Computed values

ordered Sb2Se1.5Te1.5 (space group C2/m, #12)
functional: PBE
G_VRH: 11.55 GPa
modulus of elasticity (Hill average): 28.09 GPa
VRH Poisson's ratio: 0.216
speed of sound (longitudinal, polycrystalline): 2.355 km/s
S-wave velocity of the polycrystalline material: 1.418 km/s
θ_D^el: 147.1 K

CoFeB2 (space group Pmn21, #31), (100) slab, d_slab = 9.0 Å
functional: PBE
surface energy: 3.00 J/m²

CdMg3H5F3 (space group Amm2, #38)
functional: PBEsol
hole effective mass (harmonic mean over directions): 0.961 m_e
excess enthalpy over a mechanical mixture of Cmmm Mg3CdF8 and Cmmm Mg3CdH8: -38.83 meV per atom

YAs, (001) slab, approximately 12 Å thick
functional: PBEsol
DOS near E_F (about ±0.2 eV): 0.092 states/eV per atom

alpha-GeSe (space group Pnma), sheet, 1 layer
functional: PBE0@PBE
computed band-gap energy: 2.23 eV
measured: GeSe (Pnma): band gap 1.26 eV (nanostructure, 4 layers, diffuse reflectance)

ZrPbBr6 (space group P312, #149), nanosheet, 1 ML
functional: HSE06@PBE
EA: 3.50 eV

Cd3ZnS3Se (space group R3m), neutral Se-on-S antisite, 32-atom cell
functional: HSE06@PBE
computed widest gap in the density of states around E_F: 2.007 eV
computed highest occupied to lowest unoccupied eigenvalue gap: 2.007 eV

CdSnTe2 (space group R-3m, #166), (11-20) slab, d_slab = 4.5 Å
functional: MACE-MPA-0 (machine-learned potential)
surface energy: 0.09 J/m²

pyrite-type PtP2
functional: r2SCAN
enthalpy of formation: -0.80 eV atom⁻¹

CdZnSe2 (space group P3m1), (11-20) surface, 4.1 Å film
functional: PET-OMat-S (machine-learned potential)
surface energy: 0.18 J/m²

Ti2FeS4 (space group C2/m, #12), (001) slab, d_slab = 10.0 Å
functional: r2SCAN+rVV10
remark: doubtful: it includes the strain energy of another functional's geometry
surface energy: 2.02 J/m²

PtNiSi2 (space group Pmc21), (010) surface, 11.5 Å film
functional: LDA
work function φ: 4.96 eV

FeLiP (space group P4/nmm, #129)
functional: LDA
remark: doubtful
DOS near E_F (about ±0.4 eV): 0.479 states/eV per atom

cubic TiSrO3, neutral strontium vacancy (VSr), 40-atom simulation cell, with respect to the elemental phases
functional: optB88-vdW
remark: doubtful: it includes the strain energy of another functional's geometry
formation energy E_f: 9.37 eV

GeSi2N4 (space group I-42d, #122), neutral silicon vacancy (VSi), 28 atoms per supercell
functional: HSE06
computed widest gap in the density of states around E_F: 2.124 eV
computed highest occupied to lowest unoccupied eigenvalue gap: 1.532 eV
net magnetic moment of the simulation cell (spin only): 4 Bohr magnetons
largest atomic spin magnetic moment: 0.552 Bohr magnetons

NiFe2 (space group I4/mmm, #139), (110) slab, d_slab = 8.8 Å
functional: PBEsol
remark: doubtful: it includes the strain energy of another functional's geometry
surface energy: 2.78 J/m²

KSn2AsBr2 (space group P-6m2), neutral As-on-Br antisite, 24-atom cell
functional: HSE06
remark: doubtful: the k-points may have missed a band edge, or a crossing of bands
computed highest occupied to lowest unoccupied eigenvalue gap: 0.078 eV

Pt12Zr2CaLi (space group I4/mmm, #139)
functional: PBE
cell volume per atom: 16.2 A^3/atom

Ni3Cd3S4 (space group Pm)
functional: PBEsol
cell parameter a: 6.830 Å
lattice parameter b: 3.940 Å
c: 7.485 Å
conventional unit-cell parameter β: 107.6 deg

Zn2SrBaO2S2 (space group Amm2, #38)
functional: MACE-MPA-0 (machine-learned potential)
G_VRH: 35.23 GPa
modulus of elasticity (Hill average): 88.74 GPa
maximum zone-centre phonon frequency ω_max of the modelled cell: 571.6 1/cm
excess enthalpy over a mechanical mixture of Cmcm SrZnOS and Cmcm BaZnOS: 6.196 meV per atom

GaInPAs (space group Cm, #8), (010) slab, d_slab = 8.2 Å
functional: PET-OMat-S+D3(BJ) (machine-learned potential)
surface energy: 0.67 J/m²

tetragonal InTlTe2 (space group I4/mcm, #140), (101) slab, d_slab = 10.9 Å
functional: r2SCAN+rVV10
EA: 3.98 eV

LaAuAl3 (space group I4mm), Pt substituting for Au, 1 in 5
functional: r2SCAN
cell parameter a: 4.363 Å
c: 10.88 Å
average bond length at the dopant site (5 nearest neighbors): 2.479 Å
volume change per atom: -0.395 %

Ga2Au4Li8AsP (space group Pm, #6)
functional: PET-OMat-S (machine-learned potential)
G_VRH: 21.73 GPa
modulus of elasticity (Hill average): 58.34 GPa
maximum zone-centre phonon frequency ω_max of the modelled cell: 404.5 1/cm
excess enthalpy over a mechanical mixture of R3m Li4Au2GaAs and R3m Li4Au2GaP: 0.449 meV per atom

In4Te2SeS (space group P3m1, #156), bismuth incorporated on the tellurium sublattice (BiTe) (site 2 of 2), 12.5% Bi doping, -3% biaxial strain in the (0001) plane
functional: PBE+D3(BJ)
cell parameter a: 4.024 Å
c: 17.42 Å
average bond length at the dopant site (3 nearest neighbors): 2.925 Å
volume change per atom: 0.703 %

ScLu3Gd4O12 (space group P-1, #2)
functional: HSE06
largest atomic spin magnetic moment: 6.864 Bohr magnetons

Al5InN6 (space group Cm, #8), neutral aluminum vacancy (VAl) (site 4 of 5), 36 atoms per supercell
functional: mBJ
net magnetic moment of the simulation cell (spin only): 3 Bohr magnetons
largest atomic spin magnetic moment: 0.544 Bohr magnetons

SnZrSe4, nanosheet
functional: RPBE
remark: doubtful
work function φ: 5.61 eV

HfTi2CN2 (space group Imm2, #44), neutral antisite titanium on the hafnium sublattice (TiHf), 30 atoms per supercell
functional: r2SCAN
mean radial displacement of the defect's first coordination shell (positive outward): -0.033 Å
largest displacement of a host atom: 0.046 Å

In2AlGaAs3Sb (space group Pm), neutral As-on-In antisite (next to 2 As and 2 Sb), 32-atom cell, from the pure elements
functional: PBE+D4
remark: doubtful: it includes the strain energy of another functional's geometry
formation energy E_f: 1.09 eV

HfZrCN (space group R3m, #160)
functional: PBEsol
DOS near E_F (about ±0.4 eV): 0.242 states/eV per atom

Ge3Si (space group P3m1), As substituting for Ge (site 4 of 6), 16.7% As
functional: PBE
computed highest occupied to lowest unoccupied eigenvalue gap: 0.000 eV